Calculations on ordered In0.75Ga0.25As0.75Sb0.25 (No. 38) (on the lattice of In3GaP3Sb) with DFT (r2SCAN) yield an elastic Debye temperature of 251.7 K.
With DFT-PBEsol, we obtain for Ag2BiGaSe4 (No. 2) (P-1 order) a hole mass (harmonic mean over directions) of 0.578 m_e and an energy relative to the C2/m order of -32.13 meV/atom.
Calculations on Sn3PbTe4 (No. 221) with MACE-MPA-0 (machine-learned potential) yield a volume of 33.4 Å³/atom.
Calculations on NbW3S3Se5 (No. 156) with rev-vdW-DF2 yield a formation energy of -0.77 eV/atom.
With DFT (r2SCAN), we obtain for C6H7NS3 (No. 11) (remark: doubtful) a hole mass (harmonic mean over directions) of 1.897 m_e.
Calculations on HfSiCSn (No. 25) with DFT (r2SCAN) (remark: doubtful) yield a density of states within about 0.2 eV of the Fermi level of 0.557 states/eV per atom.
With DFT (r2SCAN), we obtain for Sc2Sn (No. 129) a density of states within about 0.2 eV of the Fermi level of 0.624 states/eV per atom.
With r2SCAN+D3(BJ), we obtain for trigonal BaSi2 (P-3m1) (-1.5% biaxial strain in the (11-20) plane) a density of states within about 0.2 eV of the Fermi level of 0.305 states/eV per atom and a mean Fermi velocity of 5.948 10⁵ m/s.
Calculations on Hg3Sn2Se2Te3 (No. 12) with DFT-PBEsol yield a bulk modulus of 54 GPa.
Calculations on Nb2MoAl12 (Cm) with PET-OMat-S (machine-learned potential) yield a volume of 16.8 Å³/atom.
With DFT-PBEsol, we obtain for ScOs2Ge2 (No. 139) a formation energy of -0.25 eV/atom.
Calculations on C8H5ClN4 (P-1) (+1% biaxial strain in the (001) plane, other dimensions held) with r2SCAN+D3(BJ) (remark: doubtful: a control may not isolate what it is meant to, or may not be quite as described) yield a hole mass (harmonic mean over directions) of 2.191 m_e.
With PET-OMat-S (machine-learned potential), we obtain for Ba3SrIr2O9 (No. 164) a volume of 16.3 Å³/atom.
With DFT-PBEsol, we obtain for rorisite (CaFCl) (+1.2% biaxial strain in the (001) plane) a computed smallest direct gap of 5.526 eV.
Calculations on Mn4AgC2As (No. 187) with PBEsol+DMFT yield a largest lasting moment of a d shell in the paramagnet of 2.379 μB and a largest instantaneous moment of a d shell of 2.869 μB.
Calculations on NbVF6 (No. 225) with DFT-PBEsol (remark: not the ground state) yield a formation energy of -2.80 eV/atom.
Calculations on sulphur (No. 67) with rVV10 (remark: doubtful: it relaxed to a cell whose proportions differ from the given one's by over 8%) yield a computed smallest direct gap of 0.672 eV.
With v2-sregTM, we obtain for CoNiW2P4 (No. 164) (at 4.5 GPa) a density of states within about 0.2 eV of the Fermi level of 0.311 states/eV per atom.
Calculations on C8H21NO4Te (No. 2) with rVV10 yield a density of 1.777 g/cm³, a mean distance to the nearest neighbour of 1.168 Å, a lattice constant a of 8.482 Å, a lattice constant b of 8.745 Å, a lattice constant c of 9.361 Å and a mean distance from the Te site to its 4 nearest neighbours of 1.867 Å.
With DFT-PBEsol, we obtain for CuScSeTe (No. 160) a volume of 26.2 Å³/atom.
With WC, we obtain for MgAu5P (No. 123) a density of states within about 0.2 eV of the Fermi level of 0.333 states/eV per atom.
Calculations on Hf4InC2Bi (No. 187) (on the lattice of Hf4InC2Sb) with DFT-PBEsol yield a reflectance at 589 nm of 48.87 %, a refractive index at 589 nm of 3.038, an extinction coefficient at 589 nm of 2.732, a refractive index at 193 nm of 1.721 and an extinction coefficient at 193 nm of 2.314.
Calculations on Al8As7Sb (I-42m) with PBEsol+D3(BJ) (remark: doubtful: it includes the strain energy of another functional's geometry) yield a formation energy of -0.31 eV/atom.
Calculations on antimony(III) oxide (No. 11) (at 8 GPa) with DFT (LDA) yield a computed band gap of 2.19 eV. When Sb2O3 (Fd-3m) at ambient pressure is measured, the optical gap is 4.0 eV (roughly, for indirect transitions, at an unstated temperature, by optical measurements).